Comparing methods with experiment: bulk modulus

### MoP (P-6m2)
| source | value | notes |
|---|---|---|
| measured | 213 GPa | WC-type hexagonal, powder, 300 K, high-pressure synchrotron XRD |
| r2SCAN meta-GGA | 230 GPa | calculated |
| DFT (PBE) | 219.3 GPa | calculated |
| DFT (PBEsol) | 237.9 GPa | calculated |

### YPt3B (P4mm)
| source | value | notes |
|---|---|---|
| measured | 185 GPa | synchrotron powder XRD in a diamond anvil cell with He |
| PET-OMAD-S (machine-learned potential) | 189.9 GPa | calculated |
| DFT (PBEsol) | 203.2 GPa | calculated |
| r2SCAN meta-GGA | 195 GPa | calculated |

### alpha-LaC2
| source | value | notes |
|---|---|---|
| measured | 76.3 GPa | tetragonal CaC2-type, 300 K, synchrotron powder XRD in diamond anvil cell |
| DFT (PBEsol) | 102 GPa | calculated |
| DFT (PBE) | 91.63 GPa | calculated |
| r2SCAN meta-GGA | 97 GPa | calculated |

### kyanite (Al2SiO5)
| source | value | notes |
|---|---|---|
| measured | 193 GPa | single crystal, single-crystal X-ray diffraction to 4.56 GPa |
| measured | 184 GPa | kyanite, 300 K |
| DFT (PBEsol) | 178.7 GPa | calculated |
| r2SCAN meta-GGA | 192 GPa | calculated |
| HSE06 hybrid DFT | 190 GPa | calculated |